First-principles data

Pb4CdS3Se2 (R3m) | DFT (PBEsol) | mean atomic volume 25.4 Å³ per atom
LiI (P63mc) | r2SCANh | calculated E$_{gap}$ 5.63 eV; vs expt.: LiI (P63mc): optical gap 6.12 eV (film, exciton spectrum)
AlGa$_2$AuSc$_3$Ge$_2$ (No. 38) | DFT (PBEsol) | ΔE$_f$ -0.70 eV/atom
Hg7Cu (Fmmm) | r2SCAN meta-GGA | D$_{calc}$ 13.23 g cm⁻³ | cell parameter along the b axis 8.021 angstrom | length of lattice vector c 16.20 angstrom | mean distance between the mercury site and the 12 closest atoms 3.260 angstrom
GaAlP2 (R3m), +0.75% biaxial strain in the (0001) plane | HSE06 hybrid DFT | mean atomic volume 20.6 Å³ per atom
PtTi$_3$N (No. 221), in the Cr$_3$PtN lattice | r2SCAN meta-GGA (remark: without LO-TO splitting) | highest-frequency Γ mode without LO–TO splitting 927 1/cm
Mg3Cd3Se5Te (P3m1), -2.4% uniaxial strain along [0001] | HSE06 hybrid DFT | avg. transverse strain ε$_T$ 0.738 %
Ga$_2$BP$_3$ (No. 36) | PET-MAD-S 1.6 (machine-learned potential) | shear modulus (VRH average) 72.69 GPa | Young's modulus (Voigt–Reuss–Hill average) 175.8 GPa | maximum phonon frequency at Γ (simulation cell) 676.5 1/cm | ΔH$_{mix}$ relative to GaP (P63mc) and BP (P63mc) 94.17 meV/atom | isotropic Poisson ratio (VRH) 0.209 | empirically estimated Vickers hardness 10.98 GPa
In$_2$Zn$_3$O$_6$ (No. 160), (0001) biaxial strain, ε = +1.5% | r2SCAN0 | calculated minimum direct band gap 3.284 eV | energy difference ΔE with respect to the unstrained lattice 5.539 meV/atom | mean in-plane stress (negative in compression) 4.605 GPa; vs expt.: unstrained In2Zn3O6 (lamellar, wurtzite-type ZnO slabs interspersed with InO3 lamella, R-3m): band gap 2.6 eV
cuprite (Cu$_2$O), shear strain of +4.5% between the [110] and [001] directions | r2SCAN meta-GGA | energy difference ΔE with respect to the unstrained lattice 0.542 meV/atom | shear stress 0.310 GPa
Zn$_3$Mg$_2$S$_4$Se (No. 44) | DFT (PBEsol) | mean atomic volume 21.1 Å³ per atom
GaSc$_2$N$_3$ (No. 71), (001) biaxial strain, ε = +1.2% | DFT (PBEsol) | calculated E$_{gap}$ 0.80 eV
TiSe$_2$ (No. 60) | PET-OMAD-S (machine-learned potential) (remark: without LO-TO splitting) | highest-frequency Γ mode without LO–TO splitting 311 1/cm
Ga2Se2Te (Immm) | DFT-LDA | wavenumber of the lowest-lying optical phonon at the Brillouin zone centre (negative if imaginary) -98.22 1/cm
SnFe3Ge2 (P6/mmm), -1% uniaxial strain along [11-20] | r2SCAN meta-GGA (remark: without LO-TO splitting) | highest-frequency Γ mode without LO–TO splitting 309 1/cm
GaInP$_2$ (No. 160) | HSE06 hybrid DFT | calculated minimum direct band gap 1.592 eV; vs expt.: Ga0.5In0.5P (alloy, F-43m): band gap 1.92 eV (298 K, totally disordered alloy, near 1:1 Ga:In)